Computed values

Ga3AlSb4 [P-43m]
functional: HSE06+D3
formation energy: -0.2 eV/atom

NiAs-type ScTe [P6₃/mmc, #194]
functional: r²SCAN+rVV10
bulk modulus: 70 GPa

CuPt₂Ti [I4/mmm, #139], (001) face
functional: r²SCAN+rVV10
surface energy: 2.8 J/m2

PuBaO₃ [Pm3̄m, #221]
functional: r²SCAN+rVV10
volume: 17 Å³/atom
experiment: PuBaO3 (Pnma): volume = 16.84 Å³/atom (diffraction)

Cu₃PbS₄ [P3m1, #156]
functional: DFT (r2SCAN)
volume: 20 Å³/atom

HfZr5N3 [Cmmm]
functional: DFT (r2SCAN)
calculated band gap: 0.0 eV

SnCe₄Sb₂ [I4̄2d, #122]
functional: r²SCAN+rVV10
volume: 32 Å³/atom

Nb₄Bi₄PbCaO₁₈ [Cm, #8]
functional: hybrid DFT (HSE06)
formation energy: -2.1 eV/atom

Heusler SnCuRh₂ [Fm3̄m, #225]
functional: r²SCAN+rVV10
density: 11.16 g/cm³
energy above competing phases: -87 meV/atom
cohesive energy: 5.16 eV/atom
states at Fermi level: 0.39 per eV per atom

Ag₈Hg₃Ge₄MoTe₈S₈ [P1, #1]
functional: r²SCAN+rVV10
net magnetic moment: 0.0 μB/atom

CdBi₄Se₇ [P3̄m1, #164]
functional: r²SCAN+rVV10
density: 7.43 g/cm³
energy above competing phases: 3 meV/atom
cohesive energy: 3.02 eV/atom

Fe₅YB₂ [P4/mmm, #123]
functional: DFT (r2SCAN)
volume: 13 Å³/atom

WP [P-6m2]
functional: DFT (r2SCAN)
bulk modulus: 255 GPa

Mo₇RuBa₂₄O₄₈ [P1̄, #2]
functional: DFT (r2SCAN)
density: 6.22 g/cm³
energy above competing phases: 1 meV/atom
cohesive energy: 5.64 eV/atom

Ti₅Ni₃Li₄O₁₆ [Cm, #8]
functional: r²SCAN+U+rVV10
formation energy: -2.5 eV/atom

Fe₃Zr₂Ge [P6₃/mmc, #194], (0001) face
functional: DFT (r2SCAN)
adsorption energy of F by r2SCAN: -2.49 eV

La2Th2C3 [R-3m], compare: elements
functional: RPBE
band gap in RPBE: 0.00 eV

Sc17B36Sb [R-3m], (10-14) surface
functional: DFT (r2SCAN)
surface energy: 2.7 J/m2

SnZnAg₂S₄ [I4̄, #82]
functional: the study of doping limits (r²SCAN, against HSE06's band edges)
p-type doping limit above the valence-band top: 0.14 eV
n-type doping limit below the conduction-band bottom: 0.14 eV
higher doping limit: 0.14 eV

K2TeI2Cl4 [I4/m]
functional: r²SCAN+rVV10
shear modulus: 7 GPa
Young's modulus: 17 GPa

ZrTi4TaN8 [Amm2]
functional: DFT (r2SCAN)
formation energy: -1.7 eV/atom

Ba₃As₂O₈ [R3̄m, #166]
functional: r²SCAN, quasi-harmonic to first order
mean Grüneisen parameter at 300 K by r2SCAN: 1.73
thermal pressure coefficient at 300 K by r2SCAN: 3.53 MPa/K

Ta₃GeN [Cmcm, #63], (130) face
functional: DFT (r2SCAN)
work function: 4.0 eV

ScLuO₃ [Ibca, #73]
functional: r²SCAN+rVV10
volume: 13 Å³/atom